At the r2SCAN+rVV10 level, Zr3NiN (Cmcm) shows a magnetization M of 0.00 μB/atom. According to phonons alone in PBEsol, at 300 K, LiMgHfH5 (P3m1) has an electron mean free path at 300 K of 14.6 nm. According to r2SCAN+rVV10, AgSn4Te4I (I4/m) has a ΔH_f of -0.26 eV/atom. According to r²SCAN, Zr5GaSn3 (P63/mcm) has a mass per unit volume of 7.59 g/cm^3, an energy above the lowest-energy combination of other phases of -62 meV per atom, a cohesive energy of 5.29 eV/atom and a DOS at E_F of 0.62 per eV per atom. Measurements on AuBe (P213) find a band gap of 0 eV (a metal, no gap). At the r²SCAN level, AuBe (Pm-3m) shows a theoretical electronic band gap of 0.00 eV. At the r²SCAN level, trigonal rubidium hexafluorogermanate shows a magnetization M of 0.00 μB/atom. According to GGA-PBE, ZrSeI2 (C2/m) has a mass per unit volume of 3.39 g/cm^3, an energy above the lowest-energy combination of other phases of 181 meV per atom and a cohesive energy of 3.78 eV/atom. According to HSE06, Rb2AgAsCl6 (Fm-3m) has a mean atomic volume of 28.1 Å³ per atom.